First-principles data

[PET-MAD-S 1.6 (machine-learned potential)] CdZnSnSe4 (cadmium zinc tin selenide) (I-4): elastic constant C44 = 27.18 GPa, Poisson's ratio (Hill average) = 0.263, longitudinal speed of sound in a polycrystal = 3.326 km/s, transverse speed of sound in a polycrystal = 1.886 km/s, elastic Debye temperature = 206.9 K
[vdW-DF3-opt2] Al2ScZn (F-43m): volume = 17 Å³ per atom
[DD-r2SCANH] Rb2TeCl4I2 (I4/m), same cell size and shape as Cs2TeCl4I2: calculated band gap = 3.5 eV
[DFT (PBEsol)] orthorhombic OsB2 (Pmmn), -2% biaxial strain parallel to (001): resistivity at 300 K = 20 μΩ cm [observed: unstrained OsB2 (orthorhombic, Pmmn): resistivity = 36 μΩ cm (ceramic, 300 K, four-probe ac resistivity)]
[r2SCAN meta-GGA] Ta4As5P3 (P1): volume = 17 Å³ per atom
[MACE-MPA-0 (machine-learned potential)] Ta8NiSi3 (tantalum nickel silicide) (P422) (remark: without LO-TO splitting): highest zone-center phonon frequency = 383 cm⁻¹
[PET-OMat-S (machine-learned potential)] NaAlS2 (sodium aluminum sulfide) (C2): formation energy = -1.2 eV per atom
[HSE06 hybrid DFT] Mn2WSi (manganese tungsten silicide) (Ama2): calculated band gap = 0.0 eV
[DFT (PBEsol)] Y2Al2Se (R-3m), on the lattice of Y2Ga2Se: calculated band gap = 0.0 eV
[PET-MAD-S 1.6 (machine-learned potential)] FrKAg2Te2 (francium potassium silver telluride) (P-3m1) (remark: without LO-TO splitting): highest zone-center phonon frequency = 130 cm⁻¹
[AM05] Mn5Si (manganese silicide) (Cmmm): net magnetic moment = 0.5 μB per atom
[r2SCAN meta-GGA] AgCuS (silver copper sulfide) (P6_3/mmc): formation energy = -0.1 eV per atom
[HSE06 hybrid DFT] chalcopyrite CuInS2 (I-42d), pressure: 4.5 GPa: calculated band gap = 1.4 eV [observed: CuInS2 (I-42d) at ambient pressure: band gap = 1.56 eV]
[DFT (PBEsol)] PtNi3Al4 (Cmmm): resistivity at 300 K = 10 μΩ cm
[DFT-LDA] Ba4As2ClBr (P2/m): calculated band gap = 1.0 eV
[HSE06 hybrid DFT] AlGe2Sb (I-42d), -0.8% biaxial strain parallel to (001): lowest optical phonon at the zone centre (negative if imaginary) = 67.14 cm⁻¹
[r2SCAN meta-GGA] Ga3As2Sb (P3m1), same cell size and shape as In3As2Sb: mean distance to the nearest neighbour = 2.655 Å, mean distance from the Ga site to its 4 nearest neighbours = 2.713 Å
[r2SCAN meta-GGA] ZrVNb2N4 (zirconium vanadium niobium nitride) (P3m1): resistivity at 300 K = 41 μΩ cm
[WC] KRbNa2S2 (potassium rubidium sodium sulfide) (P4mm): elastic Debye temperature = 255.3 K
[DFT (PBEsol)] MgCd3S2Se2 (R3m): bulk modulus = 55 GPa
[r2SCAN+SOC] NbTa4 intermetallic (I4/mmm): volume = 18 Å³ per atom
[DFT (PBEsol)] HfS2 (hafnium sulfide) (Pbca): volume = 19 Å³ per atom
[HSE03] CuAl4Si (copper aluminum silicide) (R-3m), same cell size and shape as PtAl4Si: calculated band gap = 0.0 eV
[DFT (PBEsol)] In2AlGaSe4 (indium aluminum gallium selenide) (C2): elastic Debye temperature = 127.9 K
[HSE06 hybrid DFT] CaAuZn2Si (calcium gold zinc silicide) (I4mm): lowest optical phonon at the zone centre (negative if imaginary) = 89.21 cm⁻¹
[HSE06 hybrid DFT] Pt2AgCu5 intermetallic (P4/mmm): calculated band gap = 0.0 eV
[r2SCAN-L] NaSrRhF6 (sodium strontium rhodium fluoride) (P312) (remark: doubtful): mean electron effective mass = 5.10 electron masses
[DFT (PBEsol)] K2PbTiTe4 (potassium lead titanium telluride) (P2/m): shear modulus (Hill average) = 17.26 GPa, Young's modulus (Hill average) = 43.32 GPa, Poisson's ratio (Hill average) = 0.255, longitudinal speed of sound in a polycrystal = 3.142 km/s, transverse speed of sound in a polycrystal = 1.802 km/s, elastic Debye temperature = 185.9 K
[DFT-LDA] SnSiTe3 (P-31m): formation energy = -0.1 eV per atom
[DFT (PBEsol)] NbTaCN (P31m): density of states within about 0.4 eV of the Fermi level = 0.381 states/eV per atom, shear modulus (Hill average) = 146.6 GPa, Young's modulus (Hill average) = 376.3 GPa, elastic constant C11 = 455.4 GPa, elastic constant C12 = 225.8 GPa, elastic constant C13 = 155.3 GPa
[HSE06 hybrid DFT] CaCo2SiGe (I4mm): elastic constant C33 = 158.4 GPa, elastic constant C44 = 82.38 GPa, Poisson's ratio (Hill average) = 0.196, longitudinal speed of sound in a polycrystal = 6.312 km/s, transverse speed of sound in a polycrystal = 3.881 km/s, elastic Debye temperature = 514.3 K
[HSE06+D3(BJ)] BaBi2O4 (barium bismuth oxide) (C2/m), -1.2% biaxial strain parallel to (100) (remark: without LO-TO splitting): highest zone-center phonon frequency = 681 cm⁻¹